DFT results

In2NbTi3 (P-3m1)
functional: DFT-r2SCAN
reflectance dip wavelength: 410 nm
reflectance at the dip: 46 %

N3ScY2 (Immm)
functional: DFT-r2SCAN
mean Y Bader volume: 12.6 Å^3
mean Sc Bader volume: 9.4 Å^3
mean N Bader volume: 15.7 Å^3

MgP2Pd5 (Immm)
functional: DFT-r2SCAN
mean Mg Bader volume: 6.6 Å^3
mean Pd Bader volume: 18.6 Å^3
mean P Bader volume: 13.4 Å^3

CRu2Si2Sr2 (C2/m)
functional: DFT-r2SCAN
electric field gradient Vzz at Sr: -1.61 ×10²¹ V/m²
EFG asymmetry (Sr): 0.13
magnitude of e²qQ/h at the Sr site: 11.8 MHz
highest Sr NQR frequency: 1.97 MHz
electric field gradient Vzz at Ru: -1.75 ×10²¹ V/m²
EFG asymmetry (Ru): 0.90

Al2CHf4N (P-3m1)
functional: DFT-r2SCAN
volume per atom: 16 Å³ per atom

IrNb4Ta5 (P4/mmm)
functional: DFT-r2SCAN
volume per atom: 18 Å³ per atom

CdNaSb (Pnma)
functional: DFT-HSE06
calculated band-gap energy: 0.6 eV

CeMg2Si2 (P4/mmm)
functional: DFT-r2SCAN
electric field gradient Vzz at Mg: 0.56 ×10²¹ V/m²
EFG asymmetry (Mg): 0.41
magnitude of e²qQ/h at the Mg site: 2.69 MHz
highest Mg NQR frequency: 0.782 MHz
electric field gradient Vzz at Si: 1.07 ×10²¹ V/m²
EFG asymmetry (Si): 0.01

Mn3Na4Se8Ti (R-3m)
functional: DFT-r2SCAN
shortest Ti–Se bond length: 2.59 angstrom
shortest Mn–Se bond length: 2.62 angstrom
shortest Na–Se bond length: 2.95 angstrom

Ca3PdSb3 (C2/m)
functional: r2SCAN+rVV10
mean Ca Bader volume: 14.9 Å^3
mean Pd Bader volume: 24.6 Å^3
mean Sb Bader volume: 38.8 Å^3

C2GaHf4Se (P-6m2)
functional: DFT-r2SCAN
Hf 5d PDOS at EF (states/eV/Hf atom): 0.28
Ga 4s PDOS at EF (states/eV/Ga atom): 0.019
Ga 4p PDOS at EF (states/eV/Ga atom): 0.12
C 2p PDOS at EF (states/eV/C atom): 0.026
Se 4p PDOS at EF (states/eV/Se atom): 0.024

Al6ScY5 (Immm)
functional: DFT-r2SCAN
calculated band-gap energy: 0.0 eV

Ag3La3Sb4 (I-43d)
functional: r2SCAN+rVV10 shifted to the HSE06 gap
refractive index extrapolated to infinite wavelength: 4.37
optical permittivity ε_opt: 19.1
refractive index n (λ = 589 nm): 4.36
optical absorption edge at 1 μm⁻¹ (direct transitions only): 1.03 eV
calculated E_onset − Eg: 0.21 eV
optical absorption edge at 10 μm⁻¹ (direct transitions only): 1.49 eV

γ-S (P2/c)
functional: r2SCAN+rVV10
volume per atom: 25 Å³ per atom
expt.: volume = 26.21 Å³/atom (diffraction)

Hf6CuZn5 (Immm)
functional: DFT-r2SCAN
400–700 nm absorption cross section per volume of a sphere in water in the small-particle limit: 14 μm²/μm³
700–1350 nm absorption cross section per volume of a sphere in water in the small-particle limit: 4.1 μm²/μm³

YPd12Sn3 (P4/mmm)
functional: DFT-r2SCAN
DOS at the Fermi level (SOC included): 0.13 per eV per atom